Computed values

crystal; space group; system; functional; remark; result; measured
Cl4SSc4Se3; Fmm2, no. 42; -; rVV10; -; K_0 33 GPa; -
CGe2PbSi2; Cm, no. 8; -; HSE; -; average DOS within approximately ±0.4 eV of the Fermi level 0.036 states/eV per atom; -
KRbMg3GeP4; P2; -; HSE; -; volume 25.4 Å³/atom; -
LuScTe; P4/nmm, no. 129; -; MACE-MPA-0 (machine-learned potential); -; frequency of the lowest Γ-point optical mode (negative values denote imaginary frequencies) 61.95 1/cm; -
BeSe4Zn3; Pm, no. 6; biaxially strained by +0.8% in the (010) plane; HSE; -; calculated min. direct gap 2.816 eV; -
AsO3Sc; R3m, no. 160; -; GGA-PBEsol; -; "frequency of the lowest Γ-point optical mode (negative values denote imaginary frequencies) 163.5 1/cm; direction-averaged optical dielectric constant 4.084; average lattice thermal conductivity at 300 K 9.108 W/(m K); in-plane (⊥ c) lattice thermal conductivity at 300 K 10.30 W/(m K); κ_L along the c axis at 300 K 6.729 W/(m K); orientation-averaged phonon thermal conductivity at 300 K for isotopically pure material 9.110 W/(m K)"; -
NbTiZn2; P4/mmm, no. 123; -; r2SCAN+D3(BJ); -; calculated bandgap 0.00 eV; -
Ga2STe; P63mc, no. 186; biaxially strained by +1.6% in the (0001) plane; r2SCAN+D3(BJ); without LO-TO splitting; ω_max(Γ) 303 1/cm; -
AgBaBiSr; F-43m, no. 216; -; WC; -; E_f -0.65 eV/atom; -
Se4Sn3Zn; Amm2, no. 38; -; GGA-PBEsol; -; volume 25.1 Å³/atom; -
aluminum monotelluride; Fmm2, no. 42; -; HSE06+D3(BJ); -; calculated min. direct gap 2.513 eV; -
wolframite-type indium vanadate; P2/c, no. 13; -; DD-PBE0; -; calculated min. direct gap 3.007 eV; -
Bi5Ga3In2; I-4m2, no. 119; -; DFT-LDA; -; E_f 0.02 eV/atom; -
Y3LuZn2In2; I4mm; -; r²SCAN; -; "mass per unit volume 6.929 g cm⁻³; average nearest-neighbor distance 3.099 Å; length of lattice vector a 5.113 Å; c lattice constant 14.70 Å; mean separation ⟨d⟩ between yttrium and its 14 closest neighbors 3.365 Å; mean separation ⟨d⟩ between lutetium and its 14 closest neighbors 3.340 Å"; -
BaSrPtSi; R3m; -; MACE-MPA-0 (machine-learned potential); without LO-TO splitting; ω_max(Γ) 231 1/cm; -
scandium monoselenide; P-6m2, no. 187; -; LAK; -; volume 21.4 Å³/atom; ScSe (Fm-3m): volume = 20.09 Å³/atom (diffraction)
copper molybdate-III; P-1, no. 2; biaxially strained by -3% in the (010) plane; GGA-PBEsol; "not the ground state; doubtful; without LO-TO splitting"; ω_max(Γ) 851 1/cm; -
AlBiBrS4Sb; Cm, no. 8; biaxially strained by -0.8% in the (001) plane; rVV10; -; "E(ε) − E(0) 0.823 meV per atom; mean in-plane stress σ_∥ (positive = tensile) -0.683 GPa"; -
AlGa4P6Sc; P3m1, no. 156; -; HISS; -; volume 21.0 Å³/atom; -
HfZrCo2Zn; Imm2; +2.25% uniaxial strain along [010]; r²SCAN; -; "average DOS within approximately ±0.2 eV of the Fermi level 0.863 states/eV per atom; E(ε) − E(0) 4.857 meV per atom; axial stress under uniaxial loading (tensile positive) 4.250 GPa"; -
HgS4Sb2; C2/m, no. 12; -; r2SCAN+D3(BJ); -; volume 24.9 Å³/atom; -
MgMn4Zr; F-43m, no. 216; -; GGA-PBEsol; without LO-TO splitting; ω_max(Γ) 332 1/cm; -
Se2TlY; P63/mmc, no. 194; -; r²SCAN; -; E_f -1.62 eV/atom; -
CGe3PbSi2Sn; Cm, no. 8; -; r²SCAN; -; "average DOS within approximately ±0.4 eV of the Fermi level 0.108 states/eV per atom; frequency of the highest optical mode at Γ in the computed cell 665.0 1/cm; enthalpy of mixing ΔH_mix from the Cm end members Sn2Si2CGe3 and Pb2Si2CGe3 18.72 meV per atom"; -
Ni2Si2V; I4/mmm, no. 139; -; HSEsol; without LO-TO splitting; ω_max(Γ) 606 1/cm; -
VTi3C2N2; P4/mmm; -; SevenNet-0 (machine-learned potential); -; E_f -1.23 eV/atom; -
BaNiO2; Cmcm, no. 63; shear strain of +2.4% between the [001] and [010] directions; HSE; -; calculated bandgap 2.77 eV; -
CsZnInBr2Cl4; C2; -; DD-r2SCANH; -; calculated bandgap 6.48 eV; -
Hf3PtS3Se5; P3m1, no. 156; biaxially strained by +2% in the (0001) plane; rVV10; -; volume 24.3 Å³/atom; -
TiCuZnGe; Pmmm; -; GGA-PBEsol; -; "average DOS within approximately ±0.2 eV of the Fermi level 0.357 states/eV per atom; ⟨v_F⟩ 5.394 10⁵ m/s; G_H 74.32 GPa; E_Hill 188.4 GPa; ν_VRH 0.268; polycrystalline longitudinal elastic wave velocity v_l 5.593 km/s"; -
AlAu4Ti; Cmmm, no. 65; -; TM; -; average DOS within approximately ±0.2 eV of the Fermi level 0.283 states/eV per atom; -
Cs2KInCl4; P2/m; -; GGA-PBEsol; -; "direction-averaged optical dielectric constant 2.990; mean long-wavelength refractive index 1.729"; -